Computed values

compound & symmetry & case & measured & theory & remark & result \\
\hline
SiGe & P21/m & Bi substituting for Ge (next to 3 Ge and 1 Si), under +2% of biaxial strain in the (001) plane ({110} on the underlying cubic axes), 1 in 16 & Si0.5Ge0.5 (alloy, amorphous): optical gap = 1.43 eV (film, hydrogenated a-Si,Ge:H, about 50 at.% Ge, magnetron sputtered, Tauc plot) & DFT (r2SCAN) & - & calculated widest gap near the Fermi level 0.401 eV; calculated gap between filled and empty levels 0.000 eV \\
KZn4AsO3 & P-6m2 & - & - & SevenNet-0 (machine-learned potential) & - & volume 18 Å³ per atom \\
TiPtSe3Te & - & P substituting for Te in a sheet, 1 in 6 & - & DFT-PBE & doubtful: it includes the strain energy of another functional's geometry & substitution energy 0.7 eV \\
tin phosphide (Sn4P3) & R-3m & (10-11) face, film 6.9 angstroms in thickness & - & DFT-PBE & - & surface energy 0.5 J/m² \\
rock-salt ZrN(001) surface & - & film 13.8 angstroms in thickness & - & PET-OMAD-S (machine-learned potential) & - & surface energy 1.4 J/m² \\
Sb2Se3 & Pnma & sheet, 2 layers & Sb2Se3 (orthorhombic, Pbnm setting, Pnma): ionisation energy = 5.13 eV ((100) face, XPS valence band edge and secondary electron cut-off) & PBE+D3(BJ) & - & ionization potential 5.0 eV \\
theophrastite (H2NiO2) & - & N_O, doped with 5.56% nitrogen and biaxially strained by +0.75% in the (0001) plane & undoped H2NiO2 (P-3m1): band gap = 3.5 eV (powder, UV-Vis diffuse reflectance edge) & rev-vdW-DF2 & - & calculated widest gap near the Fermi level 0.370 eV; calculated gap between filled and empty levels 0.000 eV \\
3R-CaGe2 & - & - & - & DFT (r2SCAN) & - & volume 24 Å³ per atom \\
Ti-Nb-Mo compound TiNbMo2 & Imm2 & - & - & MACE-MPA-0 (machine-learned potential) & - & lowest optical phonon at the zone centre (negative if imaginary) 170.3 cm⁻¹ \\
Ga2NAs(11-20) surface & R3m & film 7.1 angstroms in thickness & - & PET-OMAD-S (machine-learned potential) & - & surface energy 0.3 J/m² \\
yttrium aluminum oxide (YAlO3) & R-3c & (11-20) face, film 10.6 angstroms in thickness & - & WC & doubtful: it includes the strain energy of another functional's geometry & surface energy 1.6 J/m² \\
In4GaP2As3(100) surface & Imm2 & film 4.2 angstroms in thickness & - & PET-MAD-S 1.6 (machine-learned potential) & - & surface energy 0.5 J/m² \\
hafnium titanium zirconium sulfide (Hf2TiZrS8) & P2/m & - & - & MACE-MPA-0+D3(BJ) (machine-learned potential) & - & formation energy -1.6 eV per atom \\
Ga2Al2GeO8 & C2/m & Va_O (q = 0) (next to 2 Al and 1 Ge), 39 atoms per supercell & - & HSE06@PBE & - & calculated widest gap near the Fermi level 3.429 eV; calculated gap between filled and empty levels 3.429 eV \\
SnSi3CGe3 & Pmm2 & Sn_Si (q = 0) (next to 2 C), relative to the pure elements, supercell of 32 atoms & - & DFT-PBEsol & - & formation energy 0.2 eV \\
hafnium sulfide (HfS2) & - & Va_Hf (q = 0) in a sheet, 36 atoms per supercell & - & DFT-PBE & doubtful & work function 6.6 eV \\
tungsten molybdenum sulfide (WMoS4) & Pmma & 2D slab, 2 ML & WMoS4 (alloy, P63/mmc): band gap = 2.2 eV (1 layer, 300 K, scanning tunnelling spectroscopy) & optB88-vdW & - & calculated band gap 1.2 eV \\
hafnium titanium nitride (Hf3TiN4) & Pm-3m & - & - & DFT-PBEsol & - & density of states within about 0.4 eV of the Fermi level 0.357 states/eV per atom \\
WMoSe2Te2 & Pmn2_1 & 2D slab, 2 ML & - & DFT (LDA) & doubtful & work function 4.7 eV \\
tolbachite (CuCl2) & - & - & ordered moment = 0.5 μB (monoclinic layered, for Cu, 2 K, neutron powder diffraction) & PBE+D4 & - & largest spin moment on one atom 0.526 μB \\
alpha-AgGaO2 & R-3m & (11-20) surface, 7.5 Å film & - & HSE06@PBE & - & ionization potential 6.2 eV \\
Sb4Se3Te3 & Pm & 2D slab, 1 monolayer & - & PBE+D3(BJ) & - & formation energy -0.1 eV per atom \\
Ba-Sr-Bi compound BaSrBi & Imm2 & (100) face, film 5.1 angstroms in thickness & - & DFT-PBEsol & - & surface energy 0.3 J/m² \\
SnSiGe2O8 & P-1 & - & - & DFT-PBE & - & mean electron effective mass 0.24 electron masses \\
rock-salt TaC & - & - & a = 4.456 Å & DFT (r2SCAN) & - & lattice constant a 4.468 Å \\
wurtzite CdTe & P63mc & - & CdTe (P63mc): band gap = 1.47 eV (film, UV-Vis absorption) & DFT (LDA) & - & calculated band gap 0.6 eV \\
tantalum tungsten molybdenum phosphide (TaWMoP3) & P3m1 & (11-20) face, film 9.7 angstroms in thickness & - & DFT (r2SCAN) & doubtful: it includes the strain energy of another functional's geometry & surface energy 2.5 J/m² \\
Mg2PdZn & P4/mmm & - & - & DFT-PBEsol & - & lattice constant a 3.178 Å; lattice constant c 6.468 Å; density 5.601 g/cm³; mean distance to the nearest neighbour 2.744 Å; shortest distance between two atoms 2.718 Å \\
LuNaSSe & I4_1md & Na_Lu (q = 0), relative to the pure elements, supercell of 32 atoms & - & DFT-PBE & - & formation energy 4.9 eV \\
HfMoCN(11-20) surface & P3m1 & film 4.5 angstroms in thickness & - & DFT (LDA) & doubtful: it includes the strain energy of another functional's geometry & surface energy 3.2 J/m² \\
B2 RuAl & Pm-3m & - & formation enthalpy = -124 kJ/mol (give or take 0.017, by direct synthesis calorimetry) & DFT-PBEsol & - & formation energy -0.6 eV per atom \\
Li2FeNiO4 & I-4m2 & (100) surface, 5.9 Å film & - & DFT (LDA) & - & work function 4.4 eV \\